Simulation summary

At the HSE06 level, rhombohedral RbLuTe2 (R-3m) (on the lattice of CsLuTe2) shows a computed smallest direct gap of 2.512 eV. At the r2SCAN level, tetragonal PtS (P42/mmc) (-4.5% biaxial strain in the (100) plane, other dimensions held) shows a lowest zone-centre optic mode frequency (negative when imaginary) of 111.7 1/cm. At the PET-OMat-S (machine-learned potential) level, cubic LiPdAl2 (Fm-3m) shows a V/N of 14.2 Å3/atom. Experimentally, it has a volume of 13.81 Å³/atom (diffraction). At the HSE06 level, monoclinic AlTaO4 (C2/c) (remark: doubtful) shows a V/N of 9.5 Å3/atom. In experiments on AlTaO4 (C2/m), the volume is 11.73 Å³/atom (diffraction). At the RS-DDH level, monoclinic In2TeS4 (C2/m) (-2.25% biaxial strain in the (001) plane) shows a computed band-gap energy of 1.94 eV. According to PBEsol, β-cristobalite SiO2 (I-42d) (+3% biaxial strain in the (110) plane) (remark: without LO-TO splitting) has a maximum zone-center phonon frequency (no LO-TO splitting) of 1116 1/cm. In experiments on unstrained SiO2 (rutile (stishovite), P42/mnm), the highest zone-centre phonon is 967 cm⁻¹ (Raman scattering). At the r2SCAN+rVV10 level, hexagonal Fe6BSi2 (P-62m) shows an E_form of -0.28 eV/atom. At the SevenNet-l3i5 (machine-learned potential) level, monoclinic Fe8CoNi3 (C2/m) shows a Hill shear modulus of 57.44 GPa, a Young's modulus (Voigt–Reuss–Hill average) of 153.5 GPa, a maximum zone-centre phonon frequency ω_max of the modelled cell of 273.4 1/cm, a Poisson's ratio from the Hill-averaged bulk and shear moduli of 0.336, a polycrystalline longitudinal elastic wave velocity vl of 5.365 km s⁻¹ and a S-wave velocity of the polycrystalline material of 2.664 km s⁻¹. At the PBEsol level, monoclinic Au6P3Te2Se (Cm) shows a V/N of 19.9 Å3/atom. According to MACE-MPA-0 (machine-learned potential), trigonal Zr4Si2CN (P-3m1) (-0.75% biaxial strain in the (0001) plane) has a lowest zone-centre optic mode frequency (negative when imaginary) of 84.84 1/cm. According to r2SCAN, trigonal ordered Sn0.125Si0.875 (P3m1) (-1.6% uniaxial strain along [1-100]) has a V/N of 21.5 Å3/atom. At the SG4 level, trigonal RbLi2ScP2 (P-3m1) shows a V/N of 20.2 Å3/atom. According to r2SCAN+D3(BJ), Zr3TiP2Te4 (Pm) has a ρ of 6.119 g/cm3, an avg. NN distance rNN of 2.685 Å, an a-axis lattice constant of 6.548 Å, a b lattice parameter of 3.779 Å, a unit cell dimension c of 10.04 Å and an angle β between the conventional lattice vectors a and c of 102.5 °. At the PET-OMat-S (machine-learned potential) level, orthorhombic CoNiB2 (Pmn21) shows an E_form of -0.31 eV/atom. At the r2SCAN+rVV10 level, orthorhombic Co2Al2SiGe (Imma) shows an E_form of -0.34 eV/atom. At the r2SCAN level, cubic MoPt3 (Pm-3m) (on the lattice of CrPt3) shows an avg. NN distance rNN of 2.755 Å and a ⟨dNN⟩ (Mo site, 12-fold coordination) of 2.755 Å. At the r2SCAN level, trigonal AgAlS2 (P3m1) (+1.5% biaxial strain in the (0001) plane) (remark: without LO-TO splitting) shows a maximum zone-center phonon frequency (no LO-TO splitting) of 431 1/cm. At the r2SCAN level, monoclinic Ge3C (C2/m) shows a DOS near EF (about ±0.2 eV) of 0.048 states/eV per atom. According to rSCAN, L12 Pt3Cu (Pm-3m) (remark: doubtful) has an average band velocity magnitude at EF of 4.214 10⁵ m/s. At the PET-OMat-S (machine-learned potential) level, Ti2RhPtGe2 (P-6m2) shows a lowest zone-centre optic mode frequency (negative when imaginary) of 62.94 1/cm. At the r2SCAN level, cubic Mg2AlNbO6 (Fm-3m) shows a median energy of optical transitions of 7.731 eV. According to sX-LDA, rhombohedral Mg2CdZnS4 (R3m) has a computed band-gap energy of 1.73 eV. According to HSE06, monoclinic Ba2La2O2Se3 (C2/m) has a Debye temperature from elastic constants of 216.2 K. At the PET-OMat-S (machine-learned potential) level, tetragonal PtCo2Pd (P4mm) shows a Hill shear modulus of 82.04 GPa, a Young's modulus (Voigt–Reuss–Hill average) of 215.1 GPa, a C11 of 337.9 GPa, a C12 of 95.40 GPa, a C13 of 148.3 GPa and a C33 of 248.9 GPa. At the r2SCAN level, monoclinic Nb5Ga (P2/m) shows a shortest center-to-vertex distance in the Nb coordination polyhedron of 2.779 Å and a distance from Nb to its farthest first-shell neighbor of 3.442 Å. According to r2SCAN, cubic LiHfPtAl (F-43m) has a mean phonon thermal conductivity κph at a temperature of 300 K of 18.65 W/(m·K) and a directionally averaged lattice thermal conductivity at 300 K without isotope scattering of 19.08 W/(m·K). At the PBEsol level, triclinic ZnTlAlSe3Te (P1) shows a lowest zone-centre optic mode frequency (negative when imaginary) of 54.23 1/cm. At the vdW-DF3-opt2 level, tetragonal AuAg3 (I4/mmm) (-2% biaxial strain in the (001) plane) shows a DOS near EF (about ±0.2 eV) of 0.260 states/eV per atom and an average band velocity magnitude at EF of 13.01 10⁵ m/s. According to HSE06+D3(BJ), monoclinic BiSb3S4TeSe (Cm) has a directional harmonic mean hole mass ⟨1/mh*⟩⁻¹ of 0.547 m0, a maximum zone-centre phonon frequency ω_max of the modelled cell of 273.9 1/cm and an energy of mixing ΔE_mix (reference states: BiSb3S4Te2 and BiSb3S4Se2, both in space group Cm) of 3.929 meV/atom. At the MACE-MPA-0 (machine-learned potential) level, rhombohedral SrInB2O6 (R-3) (remark: without LO-TO splitting) shows a maximum zone-center phonon frequency (no LO-TO splitting) of 1073 1/cm. According to LDA, zinc-blende ZnSe (+3% uniaxial strain along [001], other dimensions held) has a computed band-gap energy of 1.10 eV. Experimentally, unstrained ZnSe (cubic, F-43m) has a band gap of 2.67 eV (300 K). According to PBEsol, tetragonal MgCdZn2S4 (I-4) has a V/N of 21.3 Å3/atom.